Simulation summary

tetragonal AgPtTi [I4mm], in the TiNiAg lattice
functional: r2SCAN+SOC
computed electronic band gap: 0.0 eV

Rb3Br2Cl [Cmcm], on the lattice of Cs3Br2Cl
functional: HSE06
computed electronic band gap: 5.1 eV

wurtzite CdS, -2% axial strain in the [11-20] direction
functional: LDA
computed electronic band gap: 0.8 eV
experiment: unstrained CdS (P63mc): band gap = 2.58 eV (at 1.3 K)

monoclinic BrCl4ITl2Zr [Cm]
functional: PBEsol
computed electronic band gap: 2.4 eV

In3GaN4 [P3m1]
functional: r2SCAN+rVV10
computed electronic band gap: 0.3 eV

Rb2P5N [Fmmm]
functional: PBEsol+D3(BJ)
computed electronic band gap: 0.9 eV

rhombohedral AgI3 [R-3m]
functional: r2SCAN0
computed electronic band gap: 1.9 eV

Hg8S3Se5 [R3m]
functional: PBEsol
computed electronic band gap: 0.0 eV